Calculated properties

| Crystal | Symmetry | Case | measured | Theory | Remark | Result |
|---|---|---|---|---|---|---|
| Al3PAs2 | P3m1 | - | - | PBEsol+D3 | - | hole effective mass (harmonic mean over directions) 0.282 m_0 |
| tin antimonide (SnSb) | P4/mmm, No. 123 | [110] axis strained uniaxially by +1.5% | unstrained SnSb (alloy, R-3m): band gap = 0 eV (metallic, no gap) | WC | - | computed band gap 0.00 eV |
| InB3N4 | P-43m, No. 215 | - | - | DFT (PBE) | doubtful | hole effective mass (harmonic mean over directions) 0.968 m_0 |
| TaWS4 | - | 2D sheet, uniaxially strained by +1.5% along a shortest lattice vector | - | PW91 | - | DOS near E_F (about ±0.2 eV) 0.395 states/eV per atom |
| TaTiCN | R3m, No. 160 | - | - | PET-OMat-S (machine-learned potential) | - | average volume per atom 10.5 Å³ per atom |
| VTa2N3 | P-6m2, No. 187 | - | - | DFT (LDA) | - | average volume per atom 9.8 Å³ per atom |
| Cu2NiS3 | P-6m2, No. 187 | using the Cu2NiSe3 cell parameters | - | DFT (PBE) | - | net magnetization 0.17 μB per atom |
| B2S2Te | I41md, No. 109 | [110] axis strained uniaxially by -2.4% | - | DFT (PBE) | - | lattice parameter a 6.203 Å; c lattice constant 8.766 Å; mass per unit volume 4.203 g cm⁻³; ⟨d_NN⟩ 2.006 Å; d_min(Te–first shell) 2.255 Å; distance from Te to its farthest first-shell neighbor 2.255 Å |
| Pb4S3Se | R-3m, No. 166 | (0001) in-plane biaxial strain of -2% | - | DFT (PBEsol) | - | out-of-plane strain normal to (0001) 2.185 % |
| Lu2Ru3Si5 | Ibam | - | - | PET-OMat-S (machine-learned potential) | without LO-TO splitting | highest phonon wavenumber at q = 0 (without LO–TO splitting) 457 cm⁻¹ |
| SrMgBr4 | P4/mmm, No. 123 | - | - | DFT (r2SCAN) | - | electron effective mass m* 0.35 m_0 |
| Ca2BiTaO6 | P21/c, No. 14 | - | - | SevenNet-l3i5 (machine-learned potential) | - | incompressibility 106 GPa |